Calculations on TaAsCl (space group P-6m2) (P-6m2 chemical order, 0% hetero-pairs) with LDA (remark: doubtful: it includes the strain energy of another functional's geometry) yield a formation enthalpy of -0.65 eV/atom.

With optB86b-vdW, we obtain for cubic InN a B$_0$ of 128 GPa. In experiments on InN (wurtzite, P63mc), the bulk modulus is 139 GPa (from measured elastic constants).

With r2SCAN, we obtain for a 2D sheet of Sb$_2$S$_3$ an IP of 6.05 eV.

With PBE, we obtain for LiBeAs (space group P4/nmm) a volume per atom of 14.5 Å³/atom. Measurements on it find a volume of 14.57 Å³/atom (diffraction).

Calculations on the Fe-Co compound Fe$_7$Co (space group Immm) (biaxially strained by -0.5% in the (001) plane) with MEAM (force field) yield an E$_{strain}$ of 0.680 meV/atom and an average in-plane stress (tensile positive) of -1.884 GPa.

Calculations on Al$_3$As$_2$Sb (space group P3m1) (biaxially strained by -4.5% in the (11-20) plane, cell otherwise fixed) with PBE yield an E$_{strain}$ of 52.08 meV/atom and an average in-plane stress (tensile positive) of -7.846 GPa.

With r2SCAN, we obtain for ordered Ta$_{0.5}$Nb$_{0.5}$P (space group P3m1) a mean magnitude of the group velocity on the Fermi surface of 2.021 10⁵ m/s.

Calculations on lutetium gallium aluminum nitride (LuGaAlN$_3$) (space group Imm2) with MACE-MPA-0 (machine-learned potential) (remark: without LO-TO splitting) yield an ω$_{max}$(Γ) of 625 cm-1.

Calculations on the Ru-Ir-Cu-Ag compound RuIrCuAg (space group P4mm) with SevenNet-l3i5 (machine-learned potential) yield a lowest q = 0 optical phonon frequency ν$_{opt}$ (minus sign if imaginary) of 77.22 cm-1.

With PBEsol, we obtain for Co2PtNi (space group Cmmm) (-2.25% uniaxial strain along [001], other dimensions held) a magnetic moment of 1.09 μB/atom.

Calculations on GeO$_2$ (space group P4$_1$2$_1$2) (external pressure of 6 GPa) with HSE06@PBE yield a calculated bandgap of 5.05 eV. Experiment gives GeO2 (amorphous) at ambient pressure an optical gap of 5.63 eV.

With MACE-MPA-0 (machine-learned potential), we obtain for rhombohedral BiAlO$_3$ (space group R3c) (biaxially strained by -2% in the (0001) plane) an E$_{strain}$ of 11.30 meV/atom and an average in-plane stress (tensile positive) of -8.121 GPa.

With SevenNet-l3i5 (machine-learned potential), we obtain for Sc2TiAlO6 (space group P4/mmm) a volume per atom of 10.6 Å³/atom.

Calculations on lead telluride (PbTe) (space group Fm-3m) with r2SCAN+rVV10 yield a volume per atom of 34.2 Å³/atom. Experiment gives it a volume of 29.18 Å³/atom (diffraction).

Calculations on niobium vanadium nitride (NbVN$_2$) (space group Pmm2) (biaxially strained by -0.8% in the (001) plane) with SevenNet-l3i5 (machine-learned potential) yield a volume per atom of 9.9 Å³/atom.

With PBEsol, we obtain for the Ag-Cu-Sn compound Ag$_5$CuSn$_2$ (space group Pmm2) a lattice constant a of 4.688 Å, a cell parameter along the b axis of 5.808 Å, a cell length c of 5.141 Å, a D$_{calc}$ of 9.969 g cm⁻³ and a mean nearest-neighbor separation of 2.861 Å.

With LDA, we obtain for tin copper telluride (Sn$_2$Cu$_5$Te$_7$) (space group C2) a near-Fermi-level density of states (DOS, window half-width ≈ 0.4 eV) of 0.276 states/eV per atom.

Calculations on ordered K$_{0.5}$Li$_{0.5}$HO (space group P-4m2) with MACE-MPA-0 (machine-learned potential) (remark: doubtful: it relaxed to a cell whose proportions differ from the given one's by over 8%) yield a formation enthalpy of -1.34 eV/atom.

Calculations on YGe2SbTe5 (space group P3m1) (at 4 GPa) with LDA yield a m$_h$* (harmonic average over directions) of 0.069 m_0.

With RPBE, we obtain for CdHgBr4 (space group C2/m) (on the lattice of CdHgCl4) (remark: doubtful) a m$_h$* (harmonic average over directions) of 0.778 m_0.

With rev-vdW-DF2, we obtain for lead bismuth selenide (Pb$_2$Bi$_2$Se$_5$) (space group P-3m1) (biaxially strained by -1% in the (0001) plane) a calculated bandgap of 0.44 eV.

With PBE+D3(BJ), we obtain for PtTeSe (space group P3m1) a near-Fermi-level density of states (DOS, window half-width ≈ 0.2 eV) of 0.343 states/eV per atom and a mean magnitude of the group velocity on the Fermi surface of 5.439 10⁵ m/s.

Calculations on SnSi6Ge7 (space group R3) with GFN1-xTB (tight binding) yield a transverse elastic wave velocity in the polycrystal of 3.051 km s⁻¹ and a Θ$_D$ (elastic) of 353.1 K.

With PBE+rVV10L+U, we obtain for cesium palladium silver fluoride (Cs$_2$PdAgF$_6$) (space group Fm-3m) a near-Fermi-level density of states (DOS, window half-width ≈ 0.2 eV) of 0.414 states/eV per atom.

With GW (G0W0@PBEsol), we obtain for BN (space group P-6m2) (biaxially strained by +1% in the (0001) plane) a calculated bandgap of 5.87 eV. In the lab, unstrained BN (P-6m2) shows an optical gap of 6.04 eV (deep-UV cryogenic micro-photoluminescence of the exciton).

Calculations on ordered W$_{0.5}$Mo$_{0.5}$STe (space group P-6m2) (external pressure of 2 GPa) with LDA (remark: without LO-TO splitting) yield an ω$_{max}$(Γ) of 409 cm-1.

With GLLB-SC, we obtain for PbZrO3 (space group P4mm) (on the lattice of PbTiO3) a calculated E$_g$^dir of 4.353 eV.

With PBE, we obtain for a 2D sheet of BiSb$_3$Te$_6$ an IP of 5.11 eV.

Calculations on rhenium tungsten titanium telluride (Re$_2$WTiTe$_8$) (space group Pm) with PBE+D3(BJ) yield a volume per atom of 24.1 Å³/atom.

Calculations on HfW2TiO8 (space group P2/m) (-1.2% biaxial strain in the (001) plane) with r2SCAN yield a near-Fermi-level density of states (DOS, window half-width ≈ 0.4 eV) of 0.496 states/eV per atom, an E$_{strain}$ of 2.697 meV/atom and an average in-plane stress (tensile positive) of -3.019 GPa.

With HSE06, we obtain for In$_4$Ga$_3$N$_3$Sb$_4$ (space group Cm) (external pressure of 1.5 GPa) a calculated bandgap of 0.00 eV.

With PBEsol, we obtain for a 2D sheet of beryllium aluminum sulfide (BeAl$_2$S$_4$) an average in-plane Young's modulus of the sheet of 124.7 N/m.